First-principles data

Calculations on SrZnCoF6 (space group P-31c) with r2SCAN+U yield a dE_g/dP of -4.5 meV/GPa, a calculated volume deformation potential of the band gap aV of 0.34 eV, a calculated derivative of the smallest direct gap with respect to ln V of 0.31 eV, a volume dependence of the magnetic moment, ∂ln m/∂ln V of -0.01 and a B of 74.0 GPa. With r2SCAN, we obtain for Pr2SnS5 (space group Pbam) (remark: 4f levels left out) a dE_g/dP of 6.1 meV/GPa, a calculated volume deformation potential of the band gap aV of -0.42 eV, a calculated derivative of the smallest direct gap with respect to ln V of -1.91 eV and a B of 69.7 GPa. Calculations on SrCr2O4 (space group P21/m) with r2SCAN+U yield a dE_g/dP of 3.9 meV/GPa, a calculated volume deformation potential of the band gap aV of -0.59 eV, a calculated derivative of the smallest direct gap with respect to ln V of -2.11 eV, a volume dependence of the magnetic moment, ∂ln m/∂ln V of 0.19 and a B of 149 GPa. With r2SCAN+U, we obtain for BaNiRuO6 (space group C2) a dE_g/dP of -4.0 meV/GPa, a calculated volume deformation potential of the band gap aV of 0.33 eV, a calculated derivative of the smallest direct gap with respect to ln V of 0.81 eV, a volume dependence of the magnetic moment, ∂ln m/∂ln V of 0.63 and a B of 80.4 GPa. With r2SCAN, we obtain for CuMnScSe3 (space group P21/m) a dE_g/dP of -21.4 meV/GPa, a calculated volume deformation potential of the band gap aV of 1.34 eV, a calculated derivative of the smallest direct gap with respect to ln V of 1.34 eV, a volume dependence of the magnetic moment, ∂ln m/∂ln V of 0.08 and a B of 62.7 GPa. Calculations on C8H6Br2CuN2 (space group C2/m) with r2SCAN+rVV10 yield a dE_g/dP of -22.1 meV/GPa, a calculated volume deformation potential of the band gap aV of 0.38 eV, a calculated derivative of the smallest direct gap with respect to ln V of 0.26 eV, a volume dependence of the magnetic moment, ∂ln m/∂ln V of 0.15 and a B of 17.1 GPa. With r2SCAN, we obtain for BaCa2AgF8 (space group P-1) a dE_g/dP of 12.6 meV/GPa, a calculated volume deformation potential of the band gap aV of -0.74 eV, a volume dependence of the magnetic moment, ∂ln m/∂ln V of 0.09 and a B of 58.3 GPa. With r2SCAN, we obtain for Ga4SiO8 (space group C2/m) a dE_g/dP of 49.0 meV/GPa, a calculated volume deformation potential of the band gap aV of -8.59 eV, a calculated derivative of the smallest direct gap with respect to ln V of -8.89 eV and a B of 175 GPa. Calculations on C12H8CdI2N2 (space group C2/c) with r2SCAN+rVV10 yield a dE_g/dP of -43.6 meV/GPa, a calculated volume deformation potential of the band gap aV of 0.55 eV, a calculated derivative of the smallest direct gap with respect to ln V of 0.54 eV and a B of 12.6 GPa. Calculations on Ca2Al2SiO7 (space group P21) with r2SCAN yield a dE_g/dP of 31.5 meV/GPa, a calculated volume deformation potential of the band gap aV of -3.40 eV, a calculated derivative of the smallest direct gap with respect to ln V of -3.75 eV and a B of 108 GPa. In the lab, Ca2Al2SiO7 (alloy, P-421m) shows a bulk modulus of 106.1 GPa (synchrotron X-ray diffraction). Calculations on Ba2La2MgTi3O12 (space group R-3m) with r2SCAN yield a dE_g/dP of 9.8 meV/GPa, a calculated volume deformation potential of the band gap aV of -1.69 eV, a calculated derivative of the smallest direct gap with respect to ln V of -1.69 eV and a B of 172 GPa. Calculations on AlTe (space group R-3m) with r2SCAN+rVV10 yield a dE_g/dP of -231 meV/GPa, a calculated volume deformation potential of the band gap aV of 5.17 eV, a calculated derivative of the smallest direct gap with respect to ln V of -0.64 eV and a B of 22.4 GPa. Calculations on BaSrGa4O8 (space group P-31m) with r2SCAN yield a dE_g/dP of 41.5 meV/GPa, a calculated volume deformation potential of the band gap aV of -4.15 eV, a calculated derivative of the smallest direct gap with respect to ln V of -3.92 eV and a B of 100 GPa. Calculations on Ag2GaCrF8 (space group Cmmm) with r2SCAN+U yield a dE_g/dP of 4.4 meV/GPa, a calculated volume deformation potential of the band gap aV of -0.24 eV, a calculated derivative of the smallest direct gap with respect to ln V of -0.24 eV, a volume dependence of the magnetic moment, ∂ln m/∂ln V of 0.02 and a B of 54.9 GPa. Calculations on C6O2F4 (space group P21/c) with r2SCAN+rVV10 yield a dE_g/dP of -61.8 meV/GPa, a calculated volume deformation potential of the band gap aV of 0.92 eV, a calculated derivative of the smallest direct gap with respect to ln V of 0.82 eV and a B of 14.9 GPa. With r2SCAN, we obtain for Sr6Bi2Ga12O27 (space group R3) a dE_g/dP of 19.9 meV/GPa, a calculated volume deformation potential of the band gap aV of -1.63 eV, a calculated derivative of the smallest direct gap with respect to ln V of -1.52 eV and a B of 82.3 GPa. With r2SCAN, we obtain for K5Nb(CN)8 (space group I-4) a dE_g/dP of -13.8 meV/GPa, a calculated volume deformation potential of the band gap aV of 0.36 eV, a calculated derivative of the smallest direct gap with respect to ln V of 0.14 eV and a B of 25.8 GPa.